formula, space group, system, functional, remark, result, measured
BeCdGeTe4, No. 82, -, WC, -, formation energy from the elements -0.19 eV atom⁻¹, -
B2NP, No. 26, "(001) biaxial strain, ε_∥ = +3.6%, ε_⊥ = 0", GFN1-xTB (tight binding), -, strain energy E_s 40.11 meV/atom; mean in-plane normal stress in the tension-positive convention 18.61 GPa, -
Cd3MgTi8, No. 12, -, PBEsol, "doubtful: the average over energy may be far from the value at the Fermi level itself, and can even change the other way", density of states within about 0.4 eV of the Fermi energy 0.767 states/eV per atom, -
KRbGa2Te4, I422, -, SCAN+rVV10, -, cell volume per atom 32.7 Å³ per atom, -
CaPb2S3, No. 164, -, PBEsol, -, formation energy from the elements -1.08 eV atom⁻¹, -
Al3B2As5, Imm2, -, PBEsol, -, cell volume per atom 18.8 Å³ per atom, -
MgVCl6, R-3, on the lattice of MgCrCl6, r2SCAN, "doubtful: the run may have ended in a false, metastable or unconverged electronic or spin state", density of states within about 0.2 eV of the Fermi energy 0.539 states/eV per atom, -
MoO6TaV2, No. 146, pressurized to 5 GPa, TASK, doubtful, maximum local spin moment 2.472 Bohr magnetons, -
YB, R-3m, -, PBEsol, -, basal-plane ρλ 8.686 10⁻¹⁶ Ω m²; ρ_0λ along c 21.64 10⁻¹⁶ Ω m², -
BiNY2, No. 129, "biaxial ε_∥ = +2%, (110) plane", PET-OMAD-S (machine-learned potential), -, lowest zone-center optical phonon frequency (negative if imaginary) 47.48 1/cm, -
C54 titanium disilicide, No. 70, "ε_[001] = +2.4%, uniaxial", r2SCAN, -, lattice parameter a 4.750 Å; unit-cell parameter b 8.209 Å; lattice constant c 8.737 Å; ρ 4.056 g/cm3; mean distance to the closest neighbouring atom 2.568 Å; shortest Ti nearest-neighbour distance 2.591 Å, "TiSi2 (Fddd): a = 4.8, b = 8.27, c = 8.55 Å (quoted from Rosenkranz and Frommeyer, on the paper's own axes); unstrained TiSi2 (orthorhombic, Fddd): density 4150 kg/m³"
fergusonite lutetium niobate, No. 15, -, r²SCAN+D3(BJ), -, ⟨ε_∞⟩ 4.620; long-wavelength index of refraction (isotropic average) 2.150, -
HfMn2Nb, No. 123, -, BEEF-vdW, -, polycrystalline longitudinal sound velocity 5.307 km/s; v_t (polycrystal) 2.781 km/s; Debye temperature from elastic wave velocities 374.8 K, -
MoSc2Zn5, No. 107, -, r2SCAN, -, ρ 6.549 g/cm3; mean distance to the closest neighbouring atom 2.679 Å; lattice parameter a 5.955 Å; lattice constant c 7.332 Å; d_avg (Zn site to first-shell neighbours) 2.805 Å, -
β1-Cu3Al, Fm-3m, -, N12-SX, -, density of states within about 0.2 eV of the Fermi energy 0.218 states/eV per atom; avg. Fermi velocity v_F 14.29 10⁵ m/s, -
Ta7Mo, Cmmm, -, PBEsol, -, density of states within about 0.2 eV of the Fermi energy 1.158 states/eV per atom; G_H 68.07 GPa; E_VRH 184.7 GPa; Poisson's ratio (Hill) 0.357; polycrystalline longitudinal sound velocity 4.327 km/s; v_t (polycrystal) 2.042 km/s, -
IrMoTaV, No. 216, -, PET-OMat-S (machine-learned potential), without LO-TO splitting, ω_max(Γ) 218 1/cm, -
AsIn4NP2, No. 25, -, PET-OMAD-S (machine-learned potential), -, G_H 30.91 GPa; E_VRH 81.26 GPa; Poisson's ratio (Hill) 0.315; H_V (empirical estimate) 4.667 GPa; polycrystalline longitudinal sound velocity 4.573 km/s; v_t (polycrystal) 2.379 km/s, -
AuMnSb, P4/nmm, -, AM05, not the ground state, density of states within about 0.2 eV of the Fermi energy 0.675 states/eV per atom; electron spin polarization in an energy window around E_F -1.34 %; maximum local spin moment 3.119 Bohr magnetons, AuMnSb (F-43m): ordered moment 4.2 μB (for Mn)
Ba2FeSbO6, Fm-3m, -, PBEsol, not the ground state; without LO-TO splitting, ω_max(Γ) 675 1/cm, -
MgLa2Ag, Fm-3m, -, PET-OMat-S (machine-learned potential), -, bulk elastic modulus 39 GPa, -
spinel hafnium(IV) nitride, -, -, LDA, doubtful: it includes the strain energy of another functional's geometry, formation energy from the elements -2.21 eV atom⁻¹, -
D022 vanadium trialuminide, -, "(110) biaxial strain, ε_∥ = +1%, ε_⊥ = 0", HSE06, -, lowest zone-center optical phonon frequency (negative if imaginary) 219.5 1/cm, -
Hf2AlSi2, Immm, -, PBEsol, -, polycrystalline longitudinal sound velocity 5.430 km/s; v_t (polycrystal) 3.122 km/s; Debye temperature from elastic wave velocities 406.3 K, -